First-principles data

When B1 lanthanum antimonide is calculated with r²SCAN+D4, the average volume per atom is 35 Å³ per atom. In experiments on it, the volume is 34.17 Å³/atom (diffraction). When VBO$_{4}$ [C222$_{1}$] is calculated with DFT (r2SCAN), the density is 2.53 g cm⁻³, the E$_{compound}$ − E$_{competing}$ phases is 21 meV atom⁻¹ and the cohesive energy of the solid is 6.19 eV per atom. When Ti$_{3}$Mg$_{4}$O$_{10}$ [C2] is calculated with hybrid DFT (HSE06), the computed bandgap energy is 4.8 eV. We ran DFT (r2SCAN) on the (100) surface plane of AlGa$_{2}$Mn$_{3}$ [Cmmm] and found that its work function Φ is 4.5 eV. We ran DFT (r2SCAN) on the (010) surface plane of Al$_{12}$Ba$_{3}$Se$_{20}$ [Pmn2$_{1}$] and found that its adsorption energy of NH$_{3}$ calculated with the r²SCAN functional is -1.48 eV. We ran an optimally tuned hybrid (PBE-based, with a spin-orbit correction) on BiPbKTeO$_{6}$ [P2$_{1}$] and found that its computed E$_{g}$,dir − E$_{g}$,fund (OT hybrid functional) is 0.57 eV. We ran hybrid DFT (HSE06) on BiSm$_{2}$SbO$_{7}$ [C222$_{1}$] (remark: 4f levels left out) and found that its computed bandgap energy is 3.6 eV. When the (10-11) surface plane of Ir$_{2}$Pb$_{3}$Te$_{3}$ [R-3] is calculated with r²SCAN+rVV10, the surface formation energy is 0.9 J/m^2. When Cs$_{3}$SbO$_{4}$ [Pnma] is calculated with hybrid DFT (HSE06), the computed bandgap energy is 4.7 eV. We ran r²SCAN, against HSE06's band edges on Li on Zn's site in PbZn2GeO6 [R3] and found that its depth of the donor charge transition level from the CBM is 1.40 eV, its acceptor ionization energy is 1.01 eV and its depth ΔE of the deepest defect level from the closer of E$_{c}$ and E$_{v}$ is 1.01 eV. When AuFe [P4/nmm] is calculated with DFT (r2SCAN), the net magnetization is 1.5 Bohr magnetons per atom. When Bi$_{3}$SbS$_{6}$ [Pmc2$_{1}$] is calculated with r²SCAN+rVV10, the bulk elastic modulus is 35 GPa.